NaScHf2O6 (Pmm2), external pressure of 4.5 GPa
functional: GLLB-SC
theoretical lowest direct band-gap energy E_dir: 6.546 eV

monoclinic InGaO3, (001) plane strained biaxially by +1.6%, remaining dimensions unchanged
functional: PBEsol
mean nearest-neighbour (NN) spacing: 1.916 Å
shortest O–X distance (X in the first shell): 1.838 Å
maximum distance from O to its first-shell neighbors: 1.890 Å

α-GeSe (Pnma)
functional: rev-vdW-DF2
effective mass of electrons: 0.23 m_0

SnBi2S2Te2 (I-4m2)
functional: PBE
unit-cell parameter a: 6.136 Å
unit-cell parameter c: 11.34 Å
theoretical density: 6.656 g/cm³
mean nearest-neighbour (NN) spacing: 2.939 Å

Ga3AlO6 (R3)
functional: PBE0@PBE
theoretical electronic band gap: 5.39 eV
expt.: Al0.5Ga1.5O3 (alloy, monoclinic beta, C2/m): band gap = 5.15 eV (film, XPS energy loss onset)

Ni2AgIn (P-6m2)
functional: r²SCAN
remark: doubtful: it includes the strain energy of another functional's geometry
ΔHf: 0.10 eV/atom

LaLu2ScO6 (P3m1)
functional: revPBE
theoretical lowest direct band-gap energy E_dir: 3.759 eV

PdCoOS (R3m), -1% biaxial strain in the (11-20) plane
functional: PBEsol
V/N: 12.4 Å3/atom

NaSnP (P6_3mc), +1% (10-10) biaxial strain
functional: PBE
remark: without LO-TO splitting
top zone-centre optical mode: 306 cm-1

Sr2BiNbO6 (P4/mmm)
functional: PBE
V/N: 15.6 Å3/atom

SnGe (P6_3mc), external pressure of 1.5 GPa
functional: PET-OMat-S (machine-learned potential)
V/N: 29.1 Å3/atom

Al4As3Sb (Amm2)
functional: PBEsol
effective mass of electrons: 0.14 m_0

Rb3CdNi2F9 (P4/mmm)
functional: PBE+U
ΔHf: -2.65 eV/atom

GeSi7C8 (P3m1), -1.5% strain applied along the [0001] axis
functional: PBE+D3(BJ)
theoretical electronic band gap: 1.99 eV

CaTi2O5 (Pmmn)
functional: HSE06
theoretical electronic band gap: 4.70 eV

Ga2SeS (R3m), +2.25% shear strain between [1-100] and [0001]
functional: PBE+D3(BJ)
softest optical mode frequency at q = 0 (negative if unstable): 61.71 cm-1

BaZrO2Cl2 (P4mm)
functional: PBEsol
unit-cell parameter a: 3.792 Å
unit-cell parameter c: 7.797 Å
theoretical density: 4.908 g/cm³
mean nearest-neighbour (NN) spacing: 2.490 Å
shortest Zr–X distance (X in the first shell): 2.067 Å
maximum distance from Zr to its first-shell neighbors: 2.067 Å

SnGeSi2O8 (Cmm2), (001) plane strained biaxially by -3%, remaining dimensions unchanged
functional: r²SCAN
mean nearest-neighbour (NN) spacing: 1.787 Å
shortest O–X distance (X in the first shell): 1.746 Å
maximum distance from O to its first-shell neighbors: 2.166 Å

Sc4InBP6 (P3m1)
functional: PET-OMat-S (machine-learned potential)
remark: without LO-TO splitting
top zone-centre optical mode: 664 cm-1

CoAl (P-6m2)
functional: r²SCAN
magnetization M: 0.46 μB/atom

ZnSiN2 (R-3m)
functional: PBE+D3(BJ)
bulk modulus B: 257 GPa

sudburyite (PdSb)
functional: PBE
DOS within ~0.2 eV of EF: 0.476 states/eV per atom
mean Fermi velocity ⟨vF⟩: 7.692 10⁵ m/s

wurtzite CuCl (P6_3mc), +2% (0001) biaxial strain
functional: PBE
ΔE vs. the undeformed cell: 2.840 meV/atom
mean in-plane stress σ∥ (positive = tensile): 1.311 GPa

TiAu2 (I4/mmm)
functional: PBEsol
ΔHf: -0.49 eV/atom